Calculations on Sr₃SnOS₄ (space group #36) with r2SCAN meta-GGA yield a net magnetic moment μ of 0.00 Bohr magnetons per atom. Calculations on Y₂Cr₃S₁₂ (space group #2) with r2SCAN meta-GGA yield a bulk modulus B of 52 GPa. With r2SCAN+rVV10, we obtain for CdIn₂SnAs₄ (space group #82) a calculated energy gap of 0.00 eV. Calculations on BiSi2Se6 (space group P-1) with r2SCAN+rVV10 yield an atomic volume of 28.3 Å3/atom. With r2SCAN meta-GGA, we obtain for YPdPt₆Al₄ (space group #139) an atomic volume of 15.4 Å3/atom. Calculations on the Nd₃Tb₃CrBiTe (101̄0) surface (space group #174) with r2SCAN meta-GGA yield a surface energy γ of 0.81 J/m2. With r2SCAN meta-GGA, we obtain for the CsSrBr₃ (001) surface (space group #62) a surface energy γ of 0.24 J/m2. With r2SCAN meta-GGA, we obtain for Co2PtCu2 (space group Cmmm) (remark: the magnetic order is undecided) a largest site-resolved magnetic moment of 2.04 Bohr magnetons, a saturation magnetization of 0.00 T, a spin polarization ratio at the Fermi energy (absolute value) of 0.00 % and an E(lowest non-FM order) − E(FM) of -3 meV per magnetic atom. Calculations on Mg2TaO4 (space group Cm) with r2SCAN meta-GGA yield a calculated energy gap of 1.23 eV. With r2SCAN meta-GGA, we obtain for Lu₄FeCo₃C₄ (space group #131) an atomic volume of 14.4 Å3/atom. As measured, MnPdGe (P-62m) has a volume of 15.17 Å³/atom (diffraction). Calculations on MnPdGe (space group #62) with r2SCAN meta-GGA yield an atomic volume of 15.5 Å3/atom. Measurements on UNi2 (P63/mmc) find a formation enthalpy of -113.7 kJ/mol (295 K, solution calorimetry in liquid aluminium). Calculations on UNi2 (space group P63/mmc) with r2SCAN meta-GGA yield a ΔHf of -0.23 eV/atom. With r2SCAN meta-GGA, we obtain for Fe₆Ir₂GaGe₃ (space group #119) a calculated energy gap of 0.00 eV. With r2SCAN meta-GGA, we obtain for Cr₂SnGe (space group #26) a net magnetic moment μ of 0.00 Bohr magnetons per atom. With r2SCAN meta-GGA, we obtain for Cs₃BaInSn₃ (space group #15) a ΔHf of -0.44 eV/atom. Calculations on YRuVO₆ (space group #66) with r2SCAN meta-GGA yield a crystal density of 5.16 g/cc, a decomposition energy ΔEd (compound minus competing phases) of 331 meV per atom, an E_coh of 5.83 eV/atom and a D(EF) of 0.28 per eV per atom. With the learned potential PET-OMATPES, at its own relaxed structure and not DFT's, we obtain for Mn3Al5 (space group I4/mmm) a volume after relaxation with a machine learning potential of 14.00 Å3/atom, a MLFF-predicted E_form after MLFF relaxation of -0.316 eV/atom and a ΔE_MLIP vs. competing phases (all phases MLIP-relaxed) of -7 meV per atom. With r2SCAN meta-GGA, we obtain for BaY₂SnSe₆ (space group #46) a crystal density of 5.49 g/cc, a decomposition energy ΔEd (compound minus competing phases) of 24 meV per atom and an E_coh of 4.59 eV/atom. Calculations on Ti2MnNiGeSi (space group Pmn21) (double counting: fixed, bands: pbesol, kelvin: 600) with PBEsol+DMFT at 600 K with a fixed double counting, paramagnetic yield an Eg (DMFT, paramagnetic) of 0.0 eV, a local magnetic moment at long times in dynamical mean-field theory of 1.80 Bohr magnetons and a DMFT instantaneous local magnetic moment of 2.57 Bohr magnetons. With r2SCAN+rVV10, we obtain for RuPd₃P₅ (space group #194) an atomic volume of 16.4 Å3/atom. With r2SCAN meta-GGA, we obtain for Ti₆AlSb (space group #200) a crystal density of 5.14 g/cc, a decomposition energy ΔEd (compound minus competing phases) of 27 meV per atom, an E_coh of 4.62 eV/atom and a D(EF) of 0.66 per eV per atom. As measured, Mg2SiO4 (forsterite, Pnma) has a band gap of 8.7 eV (300 K, normal-incidence specular reflectance). With r2SCAN meta-GGA, we obtain for beta-Mg₂SiO₄ a calculated energy gap of 5.59 eV. Calculations on BaMoO₃ (space group #194) (double counting: fixed, bands: r2scan, kelvin: 600) with r2SCAN+DMFT at 600 K with a fixed double counting yield a DMFT magnetic-ion character of the band-edge states (lesser of the two edge values, 0 if there is no gap or a broad band defines it) of 0.00 %. With r2SCAN meta-GGA, we obtain for CuV2Se4 (space group Fd-3m) a largest site-resolved magnetic moment of 1.67 Bohr magnetons, a saturation magnetization of 0.26 T, a spin polarization ratio at the Fermi energy (absolute value) of 81 % and an E(lowest non-FM order) − E(FM) of 25 meV per magnetic atom.